Calculated properties

Task: estimate the HSE06@PBE result for indium monotelluride (InTe) (P6̄m2).
Answer: calculated smallest direct gap 0.872 eV
Experimentally, InTe (I4/mcm) has a band gap of 0.22 eV (polycrystal, optical absorption).

Q: What does DFT-HSE06 give for the (11-20) surface of Hg2SeTe (P3m1) (9.1 Å film)?
A: The calculated smallest direct gap is 1.331 eV.